Ti10FeSb5 in C2
functional: PBEsol+DMFT
maximum long-time d-shell magnetic moment in the paramagnetic phase: 0.894 μB
max. instantaneous d moment: 2.009 μB

Ni2Sn3 in P63/mmc, (0001) surface, 18.5 Å film
functional: PET-OMat-S (machine-learned potential)
surface energy: 0.75 J/m2

orthorhombic Cu₃Ge
functional: r2SCAN
cell length a: 4.176 Å
lattice parameter b: 5.246 Å
lattice constant c: 4.522 Å
density ρ: 8.827 g/cm³
⟨dNN⟩: 2.569 Å
minimum distance between any two atoms: 2.559 Å
lab value: a = 4.2 Å (on the paper's own axes)

MgSc2Co in P4/mmm, (110) surface, 6.6 Å film
functional: HISS
remark: doubtful: it includes the strain energy of another functional's geometry
surface energy: 1.43 J/m2

Co₃Ni₂Ag (112̄0) in P6̄m2, No. 187, film 3.8 angstroms in thickness
functional: HSE06
remark: doubtful: the cells may be in different spin or electronic states, so their differences needn't come from the stated change
magnetization M: 1.29 μB/atom

Ti6Zn5CoN2 in Cm, close pair
functional: r2SCAN
DOS within ~0.4 eV of EF: 0.682 states/eV per atom
pair interaction energy E_int (negative values indicate attraction): -0.290 eV

AuCu (100) in I4₁/amd, No. 141, film 11.3 angstroms in thickness
functional: HSE06
theoretical band gap: 0.00 eV

Ca₄Mg (101) in I4/m, No. 87, film 11.1 angstroms in thickness
functional: MVS
DOS within ~0.2 eV of EF: 1.014 states/eV per atom

Ti₂TaW₂Mo₄ in C2/m, No. 12
functional: MACE-MPA-0 (machine-learned potential)
Voigt–Reuss–Hill shear modulus: 92.89 GPa
Young's modulus (Voigt–Reuss–Hill average): 248.5 GPa
ν (Hill average): 0.338
longitudinal wave velocity of the polycrystalline aggregate: 5.680 km/s
isotropic aggregate VS: 2.812 km/s
Debye temperature from elastic wave velocities: 371.8 K

Sc₂Zn₂Sn (100) in P4/mbm, No. 127, film 13.6 angstroms in thickness
functional: r2SCAN+SOC
DOS within ~0.2 eV of EF: 0.626 states/eV per atom

Heusler FeCo₂Ga, Sb_Co defect, 1 of 16 replaced
functional: MACE-MPA-0 (machine-learned potential)
substitutional energy: 2.98 eV

Pt3Se4Te2 in R3, Sb substituting for Te (site 2 of 2), 1 in 8
functional: rev-vdW-DF2
substitutional energy: -0.11 eV

YMn2Al2C in P4/mmm, neutral Mn-on-Al antisite, 24-atom cell
functional: PBEsol
DOS within ~0.4 eV of EF: 0.638 states/eV per atom
spin polarization P close to the Fermi level: -3.00 %
net spin magnetic moment per cell: 8.785 μB
largest atomic spin magnetic moment: 2.021 μB

Bi2O2Se in I4/mmm, Cd substituting for Bi, 1 in 10
functional: r2SCAN+D4
substitutional energy: 0.74 eV

CrFe2Ni9 in P4/mmm, neutral Ni vacancy (site 3 of 4), 48-atom cell
functional: TM
DOS within ~0.4 eV of EF: 0.886 states/eV per atom
spin polarization P close to the Fermi level: -14.84 %
net spin magnetic moment per cell: 50.99 μB
largest atomic spin magnetic moment: 3.006 μB

LaCe₃In₂Ge₄ in Amm2, No. 38
functional: r2SCAN
remark: doubtful
ΔH_mix relative to La₂InGe₂ (P4/mbm) and Ce₂InGe₂ (P4/mbm): 1.527 meV per atom

PtAu₃In₂ (100) in C2/m, No. 12, film 12.7 angstroms in thickness
functional: r2SCAN+SOC
electron work function: 4.55 eV

NbPt₂ in Immm, No. 71
functional: OFR2
DOS within ~0.2 eV of EF: 0.556 states/eV per atom
⟨vF⟩: 6.097 10⁵ m/s

YAgS₂ (100) in C2, No. 5, film 6.6 angstroms in thickness
functional: HISS
ionization potential (IP): 6.78 eV

Pd₈Cu (110) in I4/mmm, No. 139, film 5.8 angstroms in thickness
functional: r2SCAN+SOC
theoretical band gap: 0.00 eV

Ta₂Nb₇ in C2/m, No. 12
functional: HISS
DOS within ~0.2 eV of EF: 1.128 states/eV per atom

BaAgSn in P213, (001) surface, 14.5 Å film
functional: r2SCAN
remark: doubtful: it includes the strain energy of another functional's geometry
surface energy: 0.58 J/m2

Zr₂ZnN in Cmcm, No. 63
functional: HSE06
DOS within ~0.2 eV of EF: 0.371 states/eV per atom

Nb₅VW₄ (101) in P4/mmm, No. 123, film 12.5 angstroms in thickness
functional: r2SCAN+rVV10
surface energy: 3.62 J/m2

Sc₆IrCo₅ (010) in Cmmm, No. 65, film 19.7 angstroms in thickness
functional: HSE06
magnetization M: 0.16 μB/atom

RuB (100) in I4₁md, No. 109, film 8.5 angstroms in thickness
functional: PBEsol
surface energy: 3.50 J/m2

WPd₅Cu₄ in P4/mmm, No. 123
functional: LDA (VWN)
DOS within ~0.2 eV of EF: 0.633 states/eV per atom

CsCl-type LaIn in Pm-3m
functional: r2SCAN
DOS within ~0.4 eV of EF: 0.610 states/eV per atom

CaLaCuGa, thin (110)-oriented layer, thickness ≈ 10 Å, Sr substituted for the outermost Ca
functional: PBEsol
DOS within ~0.2 eV of EF: 0.666 states/eV per atom

SrSn₂O₃ in Cmcm, No. 63
functional: PBEsol
harmonic mean of the directional hole effective masses: 0.205 m_0

H4MnPO5F in P-1
functional: r2SCAN+rVV10
cell length a: 5.435 Å
lattice parameter b: 5.648 Å
lattice constant c: 7.872 Å

WIr3Co2, (110) film, about 8 Å thick (on the ordered crystal's own axes), with Ru for the outermost Co
functional: HISS
theoretical band gap: 0.00 eV